Simulation summary

ordered Zn₀.₅Cd₀.₂₅Hg₀.₂₅S₀.₇₅Se₀.₂₅ (space group #38), biaxial ε∥ = +1.5%, (100) plane by HSE06 → calculated band gap 1.4 eV
Cr₄PtGaS₈ (space group #216) by r2SCAN → net moment 0.8 μB/atom
ordered Si₀.₄₃₇₅Ge₀.₅₆₂₅ (space group #156), uniaxial strain ∥ [0001]: +2.4% by Tersoff (force field) (remark: without LO-TO splitting) → top optical phonon 496 cm-1
Ba₃Ca₂Bi₂O₂ (space group #115) by HSE06 → lowest optical phonon at the zone centre (negative if imaginary) -193.0 cm⁻¹
Cd₂HgS₂Te (space group #44) by HSE06 → lowest optical phonon at the zone centre (negative if imaginary) 33.03 cm⁻¹
YAgPb₂S₄ (space group #10) by PBEsol (remark: doubtful) → hole mass (harmonic mean over directions) 0.377 m_e
Ta₂VC₃ (space group #129) by r2SCAN → volume 11 Å³/atom
hexagonal LiO (space group #194), biaxial ε∥ = +0.8%, (0001) plane by PBEsol → volume 8 Å³/atom; vs measured: unstrained LiO (P63/mmc): volume 8.47 Å³/atom (diffraction)